With r2SCAN+rVV10, we obtain for B₂EuF₂O₃ [P321] a maximum on-site magnetic moment of 6.82 Bohr magnetons, a saturation magnetization of 1.07 T and an energetic preference for ferromagnetism over the lowest-lying alternative ordering of 1 meV per magnetic atom.
Calculations on FeMoO(PO4) [C2/c] with r2SCAN yield a maximum on-site magnetic moment of 3.46 Bohr magnetons, a saturation magnetization of 0.00 T and an energetic preference for ferromagnetism over the lowest-lying alternative ordering of -58 meV per magnetic atom.
With r2SCAN+U, we obtain for NaFeO2 [Fd-3m] a maximum on-site magnetic moment of 4.02 Bohr magnetons, a saturation magnetization of 0.00 T and an energetic preference for ferromagnetism over the lowest-lying alternative ordering of -1.8 meV per magnetic atom. In the lab, NaFeO2 (R-3m) shows a saturation moment per atom of 1.25 μB (in a saturating field, pulsed-field magnetization to 25 T). In the lab, NaFeO2 (β, Pna21) shows an ordered moment of 4.2 μB (for Fe, 290 K).
With r2SCAN+U, we obtain for MnO₆Sr₂Tc [P4/mmm] a maximum on-site magnetic moment of 2.85 Bohr magnetons, a saturation magnetization of 0.00 T, a spin polarization ratio at the Fermi energy (absolute value) of 0.0 % and an energetic preference for ferromagnetism over the lowest-lying alternative ordering of -13 meV per magnetic atom.
Calculations on Lu2Mn13O16 [C2/m] with r2SCAN+U yield a maximum on-site magnetic moment of 4.25 Bohr magnetons, a saturation magnetization of 0.16 T and an energetic preference for ferromagnetism over the lowest-lying alternative ordering of -58 meV per magnetic atom.
With r2SCAN+rVV10, we obtain for Br₁₀Fe₂Hf [P1̄] a maximum on-site magnetic moment of 3.92 Bohr magnetons, a saturation magnetization of 0.00 T and an energetic preference for ferromagnetism over the lowest-lying alternative ordering of -7 meV per magnetic atom.
Calculations on Sc7Cl10 [Cm] with r2SCAN yield a maximum on-site magnetic moment of 0.23 Bohr magnetons, a saturation magnetization of 0.01 T, a spin polarization ratio at the Fermi energy (absolute value) of 28 % and an energetic preference for ferromagnetism over the lowest-lying alternative ordering of 2 meV per magnetic atom.
With r2SCAN+U, we obtain for AgFe₂LiO₄ [P3̄m1] a maximum on-site magnetic moment of 4.00 Bohr magnetons, a saturation magnetization of 0.00 T and an energetic preference for ferromagnetism over the lowest-lying alternative ordering of -4 meV per magnetic atom.
Calculations on CFe₃Ti₃ [P4/nmm] with r2SCAN yield a maximum on-site magnetic moment of 2.65 Bohr magnetons, a saturation magnetization of 0.52 T, a spin polarization ratio at the Fermi energy (absolute value) of 30 % and an energetic preference for ferromagnetism over the lowest-lying alternative ordering of 16 meV per magnetic atom.
Calculations on F₅MnOSr₂ [C2/m] with r2SCAN+U yield a maximum on-site magnetic moment of 3.30 Bohr magnetons, a saturation magnetization of 0.00 T and an energetic preference for ferromagnetism over the lowest-lying alternative ordering of -62 meV per magnetic atom.
Calculations on Ca₅Mn₂Na₄Te₉ [I4/mmm] with r2SCAN yield a maximum on-site magnetic moment of 4.18 Bohr magnetons, a saturation magnetization of 0.00 T and an energetic preference for ferromagnetism over the lowest-lying alternative ordering of -208 meV per magnetic atom.
Calculations on AsCoV [Pnma] with PBE yield a maximum on-site magnetic moment of 1.02 Bohr magnetons, a saturation magnetization of 0.00 T, a spin polarization ratio at the Fermi energy (absolute value) of 0.0 % and an energetic preference for ferromagnetism over the lowest-lying alternative ordering of -13 meV per magnetic atom.
With r2SCAN+U, we obtain for BFe₂O₄ [P2₁/c] a maximum on-site magnetic moment of 3.95 Bohr magnetons, a saturation magnetization of 0.00 T and an energetic preference for ferromagnetism over the lowest-lying alternative ordering of -45 meV per magnetic atom.
Calculations on Fe2CrO4 [Imma] with r2SCAN+U yield a maximum on-site magnetic moment of 3.98 Bohr magnetons, a saturation magnetization of 0.31 T and an energetic preference for ferromagnetism over the lowest-lying alternative ordering of -77 meV per magnetic atom. Measurements on Fe2CrO4 (spinel, Fd-3m) find a saturation moment per atom of 0.29 μB (approximate).
With r2SCAN, we obtain for B₂CoV₂ [P4/mbm] a maximum on-site magnetic moment of 1.42 Bohr magnetons, a saturation magnetization of 0.60 T, a spin polarization ratio at the Fermi energy (absolute value) of 12 % and an energetic preference for ferromagnetism over the lowest-lying alternative ordering of 85 meV per magnetic atom.
With r2SCAN+U, we obtain for AlCoF₆Na [R3] a maximum on-site magnetic moment of 2.66 Bohr magnetons, a saturation magnetization of 0.00 T and an energetic preference for ferromagnetism over the lowest-lying alternative ordering of -1 meV per magnetic atom.
With r2SCAN+U, we obtain for Ba₅F₁₀Mn₂Te₂ [R3̄m] a maximum on-site magnetic moment of 4.44 Bohr magnetons, a saturation magnetization of 0.00 T and an energetic preference for ferromagnetism over the lowest-lying alternative ordering of -162 meV per magnetic atom.
Calculations on MnNi4In [F-43m] with r2SCAN yield a maximum on-site magnetic moment of 3.98 Bohr magnetons, a saturation magnetization of 0.87 T, a spin polarization ratio at the Fermi energy (absolute value) of 28 % and an energetic preference for ferromagnetism over the lowest-lying alternative ordering of 184 meV per magnetic atom.
With r2SCAN, we obtain for AgEu₂Se₄Y [I4/mmm] (remark: the magnetic order is undecided) a maximum on-site magnetic moment of 6.80 Bohr magnetons, a saturation magnetization of 0.77 T, a spin polarization ratio at the Fermi energy (absolute value) of 96 % and an energetic preference for ferromagnetism over the lowest-lying alternative ordering of 0.0 meV per magnetic atom.
With r2SCAN, we obtain for MnPSe₄ [I4̄] a maximum on-site magnetic moment of 3.85 Bohr magnetons, a saturation magnetization of 0.29 T, a spin polarization ratio at the Fermi energy (absolute value) of 100 % and an energetic preference for ferromagnetism over the lowest-lying alternative ordering of 10.8 meV per magnetic atom.
Calculations on F₄KTi [P4/mmm] with PBEsol (remark: the magnetic order is undecided) yield a maximum on-site magnetic moment of 0.69 Bohr magnetons, a saturation magnetization of 0.12 T, a spin polarization ratio at the Fermi energy (absolute value) of 100 % and an energetic preference for ferromagnetism over the lowest-lying alternative ordering of 0.0 meV per magnetic atom.
Calculations on EuLaN₅Y₃ [R3m] with r2SCAN (remark: the magnetic order is undecided) yield a maximum on-site magnetic moment of 6.21 Bohr magnetons, a saturation magnetization of 0.00 T and a spin polarization ratio at the Fermi energy (absolute value) of 0.0 %.
With r2SCAN, we obtain for FeKSe₂ [C2/c] a maximum on-site magnetic moment of 3.33 Bohr magnetons, a saturation magnetization of 0.00 T and an energetic preference for ferromagnetism over the lowest-lying alternative ordering of -511 meV per magnetic atom. As measured, FeKSe2 (C2/c) has an ordered moment of 3 μB (powder, for Fe, neutron diffraction).
Calculations on Bi₂CoFeO₆ [P4mm] with r2SCAN yield a maximum on-site magnetic moment of 3.58 Bohr magnetons, a saturation magnetization of 0.09 T and an energetic preference for ferromagnetism over the lowest-lying alternative ordering of -193 meV per magnetic atom.
With r2SCAN+U, we obtain for Fe₃O₆Sb [P1] a maximum on-site magnetic moment of 3.91 Bohr magnetons, a saturation magnetization of 0.32 T and an energetic preference for ferromagnetism over the lowest-lying alternative ordering of -61 meV per magnetic atom.
Calculations on Se₄SrU₂ [I4̄2d] with PBE yield a maximum on-site magnetic moment of 2.56 Bohr magnetons, a saturation magnetization of 0.40 T, a spin polarization ratio at the Fermi energy (absolute value) of 100 % and an energetic preference for ferromagnetism over the lowest-lying alternative ordering of 65 meV per magnetic atom.
With r2SCAN+rVV10, we obtain for O₆Pa₂V [C2/c] a maximum on-site magnetic moment of 1.82 Bohr magnetons, a saturation magnetization of 0.32 T and an energetic preference for ferromagnetism over the lowest-lying alternative ordering of 4 meV per magnetic atom.
Calculations on Cr2TiAsO8 [Imm2] with r2SCAN yield a maximum on-site magnetic moment of 2.13 Bohr magnetons, a saturation magnetization of 0.00 T and an energetic preference for ferromagnetism over the lowest-lying alternative ordering of -5 meV per magnetic atom.
With r2SCAN+U, we obtain for LiMn2O2(AsO4) [P-1] a maximum on-site magnetic moment of 3.27 Bohr magnetons, a saturation magnetization of 0.00 T and an energetic preference for ferromagnetism over the lowest-lying alternative ordering of -42 meV per magnetic atom.
With r2SCAN, we obtain for CeYNi2P2 [P-3m1] a maximum on-site magnetic moment of 0.67 Bohr magnetons, a saturation magnetization of 0.10 T, a spin polarization ratio at the Fermi energy (absolute value) of 15 % and an energetic preference for ferromagnetism over the lowest-lying alternative ordering of 5 meV per magnetic atom.
Calculations on FeK₂O₄ [Fd3̄m] with r2SCAN+U yield a maximum on-site magnetic moment of 1.41 Bohr magnetons, a saturation magnetization of 0.00 T and an energetic preference for ferromagnetism over the lowest-lying alternative ordering of -11 meV per magnetic atom.
With r2SCAN+U, we obtain for FeGaO₃ [P6₃/mmc] a maximum on-site magnetic moment of 3.70 Bohr magnetons, a saturation magnetization of 0.00 T and an energetic preference for ferromagnetism over the lowest-lying alternative ordering of -286 meV per magnetic atom. Experiment gives FeGaO3 (Pna21) an ordered moment of 3.9 μB (for Fe, Fe1 site). Experiment gives FeGaO3 (orthorhombic Pc2_1n, Pna21) a saturation moment per atom of 0.09 μB (ceramic, 5 K, vibrating sample magnetometry).